Computed values

| Compound | Symmetry | Case | Method | Remark | Result | lab value |
|---|---|---|---|---|---|---|
| Nb3Ni3Si2B | P-62m | - | GGA-PBE | - | energy of formation -0.53 eV per atom | - |
| CsKAgF6 | Cm | - | r²SCAN | the magnetic order is undecided | net moment 0.00 μB per atom | - |
| BaCuScSe3 | Cmcm | - | DD-r2SCANH with spin-orbit coupling | - | excess of the least direct gap over the band gap by DD-r2SCANH 0.28 eV | - |
| Mn2Rh4SnGe | P4/nmm | - | r²SCAN | - | net moment 1.25 μB per atom | - |
| LiNiH2 | R-3m | - | r²SCAN | - | calculated band gap 0.00 eV | - |
| OsAsTe | P2_12_12 | - | HSE | - | calculated band gap 1.31 eV | - |
| scheelite-type LiTmF4 | - | - | r²SCAN | - | density 6.12 g/cm³; energy above competing phases -21 meV/atom | - |
| Ba3Cr3N8 | P3m1 | - | r²SCAN | - | net moment 0.00 μB per atom | - |
| Sc2Co | I4/mcm | - | r²SCAN | - | shear modulus 13 GPa; Young's modulus 36 GPa | - |
| CoB2 | Fm-3m | - | GGA-PBE | - | volume 8.4 Å³ per atom | - |
| Cu2ZnO4 | Fd-3m | bands: r2scan | r²SCAN | - | width W of the frontier d bands 1.59 eV; strongest hopping in the frontier d bands 0.122 eV; spread of the frontier d orbitals' levels 0.00 eV | - |
| TiCoBe2 | F-43m | - | r²SCAN | - | energy of formation -0.19 eV per atom | - |
| Ni2TeO6 | P312 | - | r2SCAN+U | - | calculated band gap 1.31 eV | - |
| CaThTe2 | R3m | - | HSEsol | - | volume 30.5 Å³ per atom | - |
| RbAuS | Pnma | - | r2SCAN+rVV10 | - | volume 32.6 Å³ per atom | RbAuS (Cmcm): volume = 29.63 Å³/atom (diffraction) |
| Ho3NbO7 | Cm | - | GGA-PBE | - | density 7.88 g/cm³; energy above competing phases 33 meV/atom | - |
| Y2CrH6 | Fm-3m | - | GGA-PBE | - | net moment 0.00 μB per atom | - |
| GdRu4Sn3 | Im-3m | - | r²SCAN | - | density 11.13 g/cm³; energy above competing phases 68 meV/atom; cohesive energy 5.12 eV/atom; states at Fermi level 0.25 per eV per atom | - |
| Cr4FeBe7 | P-3m1 | - | r²SCAN | - | density 4.60 g/cm³; energy above competing phases 118 meV/atom; cohesive energy 3.89 eV/atom; states at Fermi level 0.34 per eV per atom | - |
| Na8V15O27 | Cm | - | r2SCAN+U | - | volume 10.9 Å³ per atom | - |
| WOsAl2Si2 | P4/mmm | - | r²SCAN | - | volume 13.7 Å³ per atom | - |
| nickel | Fm-3m | - | GGA-PBE | - | shear modulus 96.1 GPa; Young's modulus 248 GPa | shear modulus = 80 GPa, Young's modulus = 214 GPa (fcc) |
| dilithium molybdate | R-3 | - | r²SCAN | - | energy of formation -2.32 eV per atom | formation enthalpy = -363.36 kcal/mol, or -2.251 eV/atom (298 K) |
| T′-praseodymium cuprate | - | - | GGA-PBE | - | energy of formation -2.50 eV per atom | - |
| GaTa(BO3)2 | R-3 | - | r²SCAN | - | net moment 0.00 μB per atom | - |
| CeCo2Ni2Al | Cmmm | - | r²SCAN | - | volume 14.0 Å³ per atom | - |
| K2CuCoO4 | I-4 | - | r²SCAN | - | calculated band gap 0.53 eV | - |
| V5NiGa2 | P-4m2 | - | r²SCAN | - | shear modulus 87 GPa; Young's modulus 226 GPa | - |
| mercury(II) iodide | P4_2/mnm | - | r2SCAN+D4 | - | net moment 0.00 μB per atom | - |
| Hf2TiVMo2 | P222_1 | - | GGA-PBE | - | shear modulus 35 GPa; Young's modulus 97 GPa | - |
| ordered GdMg0.5Zn0.5 | P4/mmm | - | GGA-PBE | - | net moment 3.74 μB per atom | - |
| GdZrAs | I4/mmm | - | r²SCAN | - | largest atomic moment 7.29 μB; magnetisation 0.00 T; size of the spin polarisation at Fermi level 0.0 %; lead of parallel spins over the best other order -13 meV per magnetic atom | - |